[GGA-PBE] tetragonal K4Cd2CS2 (space group P4/mmm, No. 123), external pressure of 1 GPa: (V − V0)/V0 = -4.774 %
[r²SCAN] α-quartz silicon(IV) oxide (space group P3221, No. 154), biaxial ε∥ = -0.5%, (0001) plane: theoretical direct band gap = 6.796 eV [observed: unstrained SiO2 (P42/mnm): optical gap = 8.75 eV (single crystal, 290 K, optical absorption threshold)]
[SevenNet-l3i5 (machine-learned potential)] rhombohedral ordered K0.5Li0.5TaO3 (space group R32, No. 155) (remark: without LO-TO splitting): ω_max(Γ) = 900 cm^-1
[GGA-PBEsol] monoclinic Al2Si2O7 (space group C2/c, No. 15): mean atomic volume = 10.6 Å^3/atom